formula & symmetry & case & experimental value & method & result \\
\hline
HInO2 & Pmn21 & - & a = 3.27, b = 4.56, c = 5.26 Å (diffraction, on the paper's own axes), density 6.25 g/cm³ (X-ray density) & GGA-PBEsol & a 3.293 Å; unit-cell edge length b 4.555 Å; unit cell dimension c 5.295 Å; density 6.182 g/cm3; mean nearest-neighbour (NN) spacing 1.433 Å; minimum first-shell coordination distance d$_{min}$ of O 1.086 Å \\
LaPd$_2$As$_2$ & I4/mmm, tetragonal & - & - & r2SCAN meta-GGA & a 4.329 Å; unit cell dimension c 10.45 Å; density 8.504 g/cm3; mean nearest-neighbour (NN) spacing 2.691 Å; minimum first-shell coordination distance d$_{min}$ of As 2.519 Å; maximum first-shell bond length around arsenic 2.553 Å \\
VSiC2 & P3m1 & +0.8% biaxial strain in the (0001) plane & - & GGA-PBEsol & a 3.132 Å; unit cell dimension c 10.28 Å; density 3.920 g/cm3; mean nearest-neighbour (NN) spacing 1.902 Å; minimum first-shell coordination distance d$_{min}$ of V 1.919 Å; maximum first-shell bond length around vanadium 2.002 Å \\
YCrB4 & Pbam & - & a = 5.942, b = 11.483, c = 3.464 Å (single crystal, 294 K, single-crystal X-ray diffraction, on the paper's own axes) & GGA-PBE & a 5.934 Å; unit-cell edge length b 11.47 Å; unit cell dimension c 3.441 Å \\
LiMnInF6 & P321 & - & a = 8.847, c = 4.78 Å & PBE+U & a 9.172 Å; unit cell dimension c 4.846 Å \\
BaSrRu$_2$O$_6$ & P4/mmm, tetragonal & -3% biaxial strain in the (001) plane & - & GGA-PBE & a 3.890 Å; unit cell dimension c 8.246 Å; density 6.960 g/cm3; mean nearest-neighbour (NN) spacing 2.130 Å; minimum first-shell coordination distance d$_{min}$ of Sr 2.751 Å; maximum first-shell bond length around strontium 2.782 Å \\
NbMoSe3Te & P3m1 & -1.6% biaxial strain in the (0001) plane & - & PBE+D3(BJ) & a 3.338 Å; unit cell dimension c 13.04 Å; density 7.301 g/cm3; mean nearest-neighbour (NN) spacing 2.587 Å; minimum first-shell coordination distance d$_{min}$ of Te 2.780 Å; maximum first-shell bond length around tellurium 2.780 Å \\
Nb2Ru4CuAl3 & Amm2 & - & - & r2SCAN meta-GGA & a 3.089 Å; unit-cell edge length b 4.273 Å; unit cell dimension c 21.69 Å; density 8.523 g/cm3; mean nearest-neighbour (NN) spacing 2.589 Å; minimum first-shell coordination distance d$_{min}$ of Ru 2.570 Å \\